First-principles data

According to DFT (r2SCAN), FeK₂As₂O₇ [P4̄2₁m] has a largest local spin magnetic moment μ_spin of 3.630 μ_B.

At the DFT (r2SCAN) level, a nanosheet of copper dichloride shows a largest local spin magnetic moment μ_spin of 0.545 μ_B.

According to r2SCAN+rVV10, MnS [I-4m2] (-2.25% biaxial strain in the (001) plane) has a largest local spin magnetic moment μ_spin of 4.218 μ_B. In the lab, unstrained MnS (α, Fm-3m) shows an ordered moment of 5 μB (for Mn, 4.2 K).

According to DFT-PBE, CrPdO₂ [C2/m] has a largest local spin magnetic moment μ_spin of 2.631 μ_B. As measured, CrPdO2 (delafossite, R-3m) has an ordered moment of 2.2 μB (single crystal, for Cr, 2 K, single-crystal neutron diffraction).

According to DFT-PBEsol, copper manganese tin sulfide [Fmm2] has a largest local spin magnetic moment μ_spin of 4.023 μ_B. When Cu2MnSnS4 (I-42m) is measured, the ordered moment is 4.28 μB (for Mn, at 2 K, by neutron diffraction, on a single crystal).

At the DFT-PBEsol level, CrCuOS [Pm] (+1.2% shear strain between [010] and [100]) shows a largest local spin magnetic moment μ_spin of 2.709 μ_B, an elastic strain energy of 0.318 meV atom⁻¹ and a shear stress of 0.671 GPa.

According to DFT-PBE, Mn2SeTe [P2/m] has a largest local spin magnetic moment μ_spin of 4.064 μ_B.

At the revPBE level, AlRuLa₂O₆ [P4/mmm] (remark: doubtful) shows a largest local spin magnetic moment μ_spin of 0.489 μ_B.

At the hybrid DFT (HSE06) level, CrTi4NbN6 [P-3m1] shows a largest local spin magnetic moment μ_spin of 2.627 μ_B.

At the PBE+D3(BJ) level, NdOI [P4/nmm] (at 4 GPa) shows a largest local spin magnetic moment μ_spin of 2.868 μ_B.

According to DFT-PBEsol, Cu₅Pd₅EuK [Cmm2] (+0.75% biaxial strain in the (001) plane) has a largest local spin magnetic moment μ_spin of 6.612 μ_B, an elastic strain energy of 1.089 meV atom⁻¹ and a mean in-plane stress (negative in compression) of 1.268 GPa.

According to DFT-PBEsol, MoZrBa₂O₆ [Fm3̄m] (-3.6% uniaxial strain along [111], other dimensions held) (remark: doubtful) has a largest local spin magnetic moment μ_spin of 0.336 μ_B and an elastic strain energy of 17.59 meV atom⁻¹.

At the DFT (r2SCAN) level, Mg2FeNb2O8 [C2/c] shows a largest local spin magnetic moment μ_spin of 3.660 μ_B.

At the DFT-PBE level, Fe₆W₇B₈ [P2/m] shows a largest local spin magnetic moment μ_spin of 1.340 μ_B.

At the optB88-vdW level, Ni2P2S3Se3 [R3] shows a largest local spin magnetic moment μ_spin of 1.075 μ_B.

According to LAK, Mn₂Sr₃O₈ [R3̄m] has a largest local spin magnetic moment μ_spin of 1.730 μ_B.

According to hybrid DFT (HSE06), Ba₂SbVO₆ [Pm] (remark: doubtful: the k-mesh, or the interpolation on it, may be too coarse) has a largest local spin magnetic moment μ_spin of 0.515 μ_B.

According to DFT (r2SCAN), a sheet of VTe2 has a largest local spin magnetic moment μ_spin of 1.627 μ_B.

At the DFT (r2SCAN) level, NbFePb₂O₆ [Pmm2] (spins alternating (100) planes) shows a largest local spin magnetic moment μ_spin of 4.009 μ_B. In the lab, PbFe0.5Nb0.5O3 (alloy, rhombohedral perovskite, R3) shows an ordered moment of 0.8 μB (polycrystal, for Fe, 77 K, neutron diffraction).

According to DFT (r2SCAN), SnRuSr₂O₆ [I4/m] (remark: not the ground state) has a largest local spin magnetic moment μ_spin of 1.126 μ_B.

According to DFT (r2SCAN), Mn2Zn2Ta2O9 [P-3c1] has a largest local spin magnetic moment μ_spin of 4.510 μ_B.

At the WC level, Co₃Fe₃Si₂ [R3m] (-4.5% biaxial strain in the (0001) plane) shows a largest local spin magnetic moment μ_spin of 2.582 μ_B.

According to vdW-DF-cx, HgVLu [Fmm2] has a largest local spin magnetic moment μ_spin of 2.708 μ_B.

At the LDA (VWN)+U level, CoLi₂Cl₄ [Cmmm] (+0.5% uniaxial strain along [010]) shows a largest local spin magnetic moment μ_spin of 2.638 μ_B. As measured, unstrained CoLi2Cl4 (Cmmm) has an ordered moment of 2.1 μB (for Co, 1.5 K, zero-field neutron powder diffraction).